- β-InSe: PBEsol+D3(BJ) theoretical band gap 0.39 eV [observed: band gap = 1.34 eV (single crystal, 17 K, optical absorption edge)]
- Cs2AgCuBr6 (I4/mmm), biaxial ε_∥ = +3%, (001) plane: MN12-SX theoretical band gap 0.61 eV
- Ga2AlPAs2 (Imm2), biaxial ε_∥ = -1%, (010) plane: GLLB-SC theoretical band gap 2.01 eV
- Cs3SO4Cl (P-43m): r2SCAN theoretical band gap 4.41 eV